Crystal & Space group & System & Functional & Remark & Result & measured \\
\hline
rutile titania & - & at the r2SCAN geometry & RPA & - & cohesive energy 6.36 eV per atom & cohesive energy 6.6 eV per atom (rutile) \\
InSb2Se4Br & C2/m & on the r2SCAN+rVV10 structure & HSE & - & theoretical direct gap Eg^dir 1.69 eV & band gap 1.35 eV (UV-vis diffuse reflectance) \\
B1 lead sulphide & - & - & revPBE & - & bulk modulus B 49 GPa & bulk modulus 62 GPa (298 K, adiabatic) \\
rhombohedral CsGeCl3 & R3m & - & r2SCAN-L & - & formation energy per atom -1.50 eV per atom & - \\
ThOS (thorium oxide sulfide) & P4/nmm & at the r2SCAN geometry & CAM-B3LYP & - & theoretical direct gap Eg^dir 4.96 eV & band gap 2.22 eV (single crystal, single-crystal optical absorption) \\
chalcopyrite ZnSnP2 & I-42d & - & r2SCAN+rVV10 & without LO-TO splitting & highest phonon wavenumber at q = 0 (without LO–TO splitting) 360 cm-1 & - \\
hafnium tin carbide MAX phase & - & - & rev-vdW-DF2 & - & G (polycrystalline average) 89.4 GPa; tensile modulus (isotropic) 223 GPa; isotropic Poisson ratio ν 0.245; stiffness matrix element C11 250 GPa; stiffness matrix element C12 68.7 GPa; stiffness matrix element C13 106 GPa & Young's modulus 237 GPa \\
Tl4Nb2S11 & P-1 & - & B3LYP & - & atomic volume 31.3 Å3/atom & volume 25.44 Å³/atom (diffraction) \\
rock-salt KCl & Fm-3m & - & LAK & - & longitudinal elastic wave velocity 4.41 km s⁻¹; vT 2.42 km s⁻¹; Debye temperature TD 246 K & longitudinal speed of sound 4.11 km/s (sylvite, polycrystal, pore-free evaporite rock, mean value), transverse speed of sound 2.187 km/s (rock salt, 295 K, Hill average from single-crystal elastic constants, ultrasonic pulse), Debye temperature 230 K (approximate) \\
CsCl-type YMg & - & - & HSE06+D3 & - & stiffness matrix element C33 62.8 GPa; stiffness matrix element C44 47.9 GPa; stiffness matrix element C66 47.9 GPa & C44 39 GPa \\
L10 iron platinum & - & - & MACE-MPA-0 (a learned potential that was trained on PBE), at its own relaxed structure and not DFT's & - & atomic volume 14.1 Å3/atom & volume 13.70 Å³/atom (diffraction) \\
orthorhombic LuFeO3 & Pnma & - & r2SCAN+D3 & - & formation energy per atom -2.81 eV per atom & - \\
Ru-Ga compound RuGa2 & Fddd & - & optB88-vdW & - & atomic volume 14.5 Å3/atom & - \\
CuFeS2 (copper iron disulfide) & I-42d & - & optB86b-vdW & - & theoretical bandgap energy 0.00 eV & band gap 0.53 eV (chalcopyrite, 298 K) \\
Mn-Sn compound Mn3Sn & P63/mmc & - & rVV10 & - & atomic volume 14.1 Å3/atom & volume 15.77 Å³/atom (diffraction) \\
Bi2O2Se (bismuth oxyselenide) & I4/mmm & - & rVV10 & - & unit-cell parameter a 3.955 Å; cell length c 12.490 Å & a = 3.88, c = 12.16 Å (tetragonal layered) \\
Y-Ga compound YGa2 & P6/mmm & - & rev-vdW-DF2 & - & atomic volume 20.7 Å3/atom & volume 21.05 Å³/atom (diffraction) \\
lutetium silicide (Lu5Si3) & P63/mcm & - & AM05 & - & atomic volume 21.7 Å3/atom & volume 22.35 Å³/atom (diffraction) \\
Heusler Ni2TiIn & - & - & RPBE & - & formation energy per atom -0.32 eV per atom & formation enthalpy -114 kJ/mol (by high-temperature direct reaction calorimetry) \\
HgF (mercury(I) fluoride) & I4/mmm & - & r2SCAN0 & - & theoretical direct gap Eg^dir 4.77 eV & - \\
LiYF4 (lithium yttrium fluoride) & I41/a & - & HSE & - & unit-cell parameter a 5.174 Å; cell length c 10.746 Å & a = 5.168 Å \\
hetaerolite (zinc manganese oxide) & - & - & rVV10 & without LO-TO splitting & highest phonon wavenumber at q = 0 (without LO–TO splitting) 637 cm-1 & highest zone-centre phonon 679 cm⁻¹ (tetragonal spinel, ceramic, 300 K, micro-Raman scattering) \\
barium neodymium zinc oxide (BaNd2ZnO5) & I4/mcm & - & HSE06+D3 & - & atomic volume 14.2 Å3/atom & volume 14.72 Å³/atom (diffraction) \\
rock-salt manganese monoxide & Fm-3m & cell and ions relaxed in r2SCAN+U & GLLB-SC & - & theoretical direct gap Eg^dir 4.09 eV & - \\
lithium barium tantalum oxide (LiBa4Ta3O12) & P63mc & - & B3LYP & - & formation energy per atom -3.23 eV per atom & - \\
KY(TeO3)2 & Pnma & at the r2SCAN geometry & B3LYP & - & theoretical direct gap Eg^dir 4.66 eV & - \\
NiCO3 (nickel(II) carbonate) & R-3c & - & MS2 & in its own antiferromagnetic order & total magnetic moment per atom 0.00 μB/atom & - \\
SiI4 (tetraiodosilane) & Pa-3 & - & vdW-DF2 & - & unit-cell parameter a 12.305 Å & a = 12.01 Å (cubic) \\
double perovskite cesium sodium iron chloride & - & - & GGA-PBE & the highest polar mode's & zone-center TO phonon frequency 219 cm-1 & - \\
LiV3O8 & P21/m & - & HSEsol & the highest polar mode's & zone-center TO phonon frequency 1105 cm-1 & - \\
face-centered cubic metallic lead & - & - & optB86b-vdW & - & longitudinal elastic wave velocity 2.34 km s⁻¹; vT 1.05 km s⁻¹; Debye temperature TD 111 K & longitudinal speed of sound 2.2 km/s (isotropic), transverse speed of sound 700 m/s (293 K), Debye temperature 88 K (fcc) \\
rhombohedral antimony tritelluride & R-3m & - & GGA-PBE & - & unit-cell parameter a 4.328 Å; cell length c 32.980 Å & a = 4.262, c = 30.45 Å (tetradymite structure) \\